DFT results

| crystal | space group | system | method | remark | result | observed |
|---|---|---|---|---|---|---|
| NbCoGa2 | P4/mmm | -3% uniaxial strain along [100] | HSE12s | - | density of states within about 0.2 eV of the Fermi energy 0.372 states/eV per atom; spin polarization near the Fermi level -39.06 %; largest on-site spin moment 1.799 Bohr magnetons | - |
| cubic NbWV$_4$ | No. 216 | in the unit cell of MnWV$_4$ | TPSS | - | density of states within about 0.2 eV of the Fermi energy 0.471 states/eV per atom | - |
| tetragonal HfTiRuN$_3$ | No. 107 | in the unit cell of HfTiNbN$_3$ | WC | - | density of states within about 0.2 eV of the Fermi energy 0.417 states/eV per atom | - |
| tetragonal ScRh$_2$NiB | No. 123 | - | r2SCAN+rVV10 | - | density of states within about 0.2 eV of the Fermi energy 0.056 states/eV per atom | - |
| NbZnPt2 | P4/mmm | - | r2SCAN+SOC | - | density of states within about 0.2 eV of the Fermi energy 0.687 states/eV per atom | - |
| tetragonal Zr$_3$AgZn$_2$ | No. 123 | (001) biaxial strain, ε = +1.6% | TM | - | density of states within about 0.2 eV of the Fermi energy 0.736 states/eV per atom | - |
| fct FePt | - | - | GGA-PBEsol | - | density of states within about 0.2 eV of the Fermi energy 0.634 states/eV per atom; mean Fermi speed 5.078 10⁵ m/s; spin polarization near the Fermi level -34.97 %; largest on-site spin moment 2.882 Bohr magnetons | ordered moment = 2.8 μB (for Fe, by neutron diffraction, on a bulk sample) |
| tetragonal TiNb$_2$Ga | No. 123 | - | r²SCAN | - | density of states within about 0.2 eV of the Fermi energy 0.940 states/eV per atom; direction-averaged Drude plasma frequency 4.694 eV; intraband plasma energy for polarisation parallel to the basal plane 5.141 eV; ω$_p$ ∥ c 3.642 eV; direction-averaged ρλ 9.181 10⁻¹⁶ Ω m²; ρλ perpendicular to the c-axis 7.864 10⁻¹⁶ Ω m² | - |
| rhombohedral Ta$_2$GaC | No. 160 | - | HSE03+SOC | - | density of states within about 0.2 eV of the Fermi energy 0.327 states/eV per atom; mean Fermi speed 5.506 10⁵ m/s | - |
| tetragonal ZrCr$_5$Ga$_2$ | No. 115 | - | r²SCAN | - | density of states within about 0.2 eV of the Fermi energy 0.793 states/eV per atom | - |
| monoclinic MgAgSe$_2$O$_6$ | No. 12 | +2.4% strain along the [100] axis, no transverse cell relaxation | HSE | - | density of states within about 0.2 eV of the Fermi energy 0.164 states/eV per atom; strain energy E$_s$ 1.097 meV per atom; tension-positive uniaxial stress 0.974 GPa | - |
| hexagonal BaAg$_2$Sn$_3$ | No. 191 | - | HSE | doubtful | density of states within about 0.2 eV of the Fermi energy 0.301 states/eV per atom | - |
| orthorhombic HfTaB$_4$ | No. 47 | - | optB88-vdW | - | density of states within about 0.2 eV of the Fermi energy 0.237 states/eV per atom | - |
| tetragonal BaAg$_2$Sn$_2$ | No. 139 | (100) biaxial strain, ε = +1.5% | TM | - | density of states within about 0.2 eV of the Fermi energy 0.372 states/eV per atom; strain energy E$_s$ 3.772 meV per atom; average in-plane stress (tensile positive) 1.624 GPa | - |
| hexagonal SrHgSn | No. 186 | ε_[0001] = +2%, uniaxial | GGA-PBEsol | - | density of states within about 0.2 eV of the Fermi energy 0.158 states/eV per atom; strain energy E$_s$ 1.371 meV per atom; tension-positive uniaxial stress 0.733 GPa | - |
| tetragonal LaNi$_2$P$_2$ | No. 139 | at 6 GPa | r2SCAN+SOC | - | density of states within about 0.2 eV of the Fermi energy 0.351 states/eV per atom | - |